Calculated properties

formula; symmetry; system; method; mean atomic volume [Å³ per atom]; experimental value
tetragonal K3NaCu4Mo4N8; I-4m2; at 1.5 GPa; PET-OMAD-S (machine-learned potential); 15.5; -
orthorhombic Cu2Ta2P3Cl3; Amm2; -; MACE-MPA-0 (machine-learned potential); 18.3; -
monoclinic Ga3AsP2O12; C2; -0.8% biaxial strain in the (100) plane; DFT (PBEsol); 13.1; -
trigonal In2GaAlN4; P3m1; P3m1 order with 20% unlike pairs; DFT (PBE); 13.6; -
rhombohedral La2Au4GaSb; R-3m; -1.2% biaxial strain in the (10-10) plane; PET-MAD-S 1.6 (machine-learned potential); 23.8; -
tetragonal TiSi3O8; P-4m2; P-4m2 order; r²SCAN+D3(BJ)-ATM; 18.5; -
hexagonal Cu3Sn; P-6m2; -; DFT-LDA; 14.5; Cu3Sn (Cmcm): volume 14.27 Å³/atom (293 K, diffraction)
HfSiC2; P63mc; -; PET-OMat-S (machine-learned potential); 13.4; -
rock-salt rubidium chloride; -; at 3 GPa; DFT-LDA; 29.2; RbCl (Fm-3m) at ambient pressure: volume 35.60 Å³/atom (diffraction)
monoclinic nickel cobalt sulfide; C2/m; -; PET-OMat-S (machine-learned potential); 14.1; -
trigonal PbSiCSn; P3m1; -; DFT-LDA; 19.0; -
tetragonal Ba2SnPbO6; P4/mmm; -; DFT (PBEsol); 14.9; -
tetragonal Hf2AgCd; P4mm; +3% biaxial strain in the (001) plane; DFT (PBE); 21.2; -
monoclinic Ga2AlBN4; Pm; -; DFT (PBE); 9.9; -
triclinic TiSi2GeO8; P-1; at 12 GPa; rigid-ion Morse (force field); 8.8; -
rhombohedral YSc4N5; R-3m; -; DFT (PBE); 12.1; -